| crystal | symmetry | system | theory | volume [Å³ per atom] | experiment |
|---|---|---|---|---|---|
| AuTaS3 | Cmcm | at 16 GPa | PBEsol | 16 | - |
| ZnAs2 | I4122 | - | PBEsol | 21 | ZnAs2 (P21/c): volume 23.29 Å³/atom (diffraction) |
| Zn₂SSe | No. 156 | - | r2SCAN | 21 | - |
| intermetallic CdFeIr₂ | No. 225 | - | PBEsol | 15 | - |
| inverse Heusler Fe₂CoGe | - | -1% uniaxial deformation along [001] | r2SCAN | 12 | - |
| Mg₂La₂Sb₂O | No. 139 | - | PBEsol | 23 | - |
| C₄H₅N₂O₃P | No. 14 | at a pressure of 2 GPa | r²SCAN+D3(BJ) | 9 | C4H5N2O3P (P21/c) at ambient pressure: volume 10.90 Å³/atom (293 K, diffraction) |
| Mg2NiAl | P63/mmc | +0.75% uniaxial strain along [1-100] | HSE06 | 17 | - |
| KBe₂BO₃F₂ | No. 167 | - | PBEsol | 12 | volume 11.75 Å³/atom (291 K, diffraction) |
| magnesium silver aluminum telluride (Mg₂AgAlTe₄) | No. 121 | (100)-plane biaxial strain: -0.5% | PBEsol | 32 | - |
| Ni₅GeSi | No. 123 | (110)-plane biaxial strain: +2% | PET-OMat-S (machine-learned potential) | 12 | - |
| ScTi2In3 | Cmmm | - | r2SCAN | 20 | - |
| intermetallic Co₂NiAl | No. 123 | - | HSEsol | 11 | - |
| WAu7 | I4/mmm | - | PET-OMat-S (machine-learned potential) | 18 | - |
| titanium vanadium tin selenide (Ti₂VSnSe₈) | No. 156 | - | rev-vdW-DF2 | 23 | - |
| magnesium tin oxide (MgSn₂O₃) | No. 12 | (001)-plane biaxial strain: -2% | rev-vdW-DF2 | 17 | - |